Simulation summary

r²SCAN+rVV10 gives WMo<sub>2</sub>Te<sub>6</sub> (Pmn2<sub>1</sub>, orthorhombic) a mean atomic volume of 26.2 Å3/atom.
r²SCAN+rVV10 gives SrSnBi<sub>2</sub> (P4/mmm, tetragonal) a mean atomic volume of 30.6 Å3/atom.
r2SCAN gives LuZr<sub>2</sub>Pt<sub>3</sub>Sn<sub>2</sub>Bi (Imm2, orthorhombic) a mean atomic volume of 22.4 Å3/atom.
r²SCAN+U gives Ni16CoSi7O32 (P-43m) a mean atomic volume of 9.4 Å3/atom.
r²SCAN+rVV10 gives GdHg11PSe4S7 (Pc) a mean atomic volume of 26.5 Å3/atom.
r²SCAN+D4 gives ordered TaTe<sub>0.25</sub>SeS<sub>0.75</sub> (R3m, rhombohedral) a mean atomic volume of 22.7 Å3/atom.
LDA predicts that N10 Na1 Sc7 Zr2 (R3m) has a mean atomic volume of 11.3 Å3/atom.
r2SCAN gives NaPO3 (P-1) a mean atomic volume of 12.6 Å3/atom. In experiments on NaPO3 (P21/c), the volume is 13.00 Å³/atom (diffraction).
r2SCAN predicts that HfO2 (Pbcn) has a mean atomic volume of 12.2 Å3/atom. When HfO2 (P21/c) is measured, the volume is 11.53 Å³/atom (diffraction).
r2SCAN predicts that LaW<sub>6</sub>N<sub>9</sub> (P-62m, hexagonal) has a mean atomic volume of 12.1 Å3/atom.
HSE06+D3 gives Cu<sub>2</sub>CdGeTe<sub>3</sub>Se (Cm, monoclinic) a mean atomic volume of 26.0 Å3/atom.
r²SCAN+U gives inverse trirutile Cr<sub>2</sub>WO<sub>6</sub> a mean atomic volume of 10.4 Å3/atom. In the lab, it shows a volume of 10.28 Å³/atom (diffraction).
r²SCAN+D4 predicts that Bi<sub>7</sub>Te<sub>5</sub> (P-3m1, trigonal) has a mean atomic volume of 35.0 Å3/atom.
r2SCAN predicts that L12 Fe<sub>3</sub>Pt has a mean atomic volume of 13.1 Å3/atom. When it is measured, the volume is 12.97 Å³/atom (diffraction).
r²SCAN+rVV10 predicts that SnGe<sub>4</sub>O(AsO<sub>4</sub>)<sub>6</sub> (R-3, rhombohedral) has a mean atomic volume of 14.5 Å3/atom.
r²SCAN+U predicts that LiMg<sub>2</sub>AlV<sub>4</sub>O<sub>8</sub> (C222, orthorhombic) has a mean atomic volume of 9.5 Å3/atom.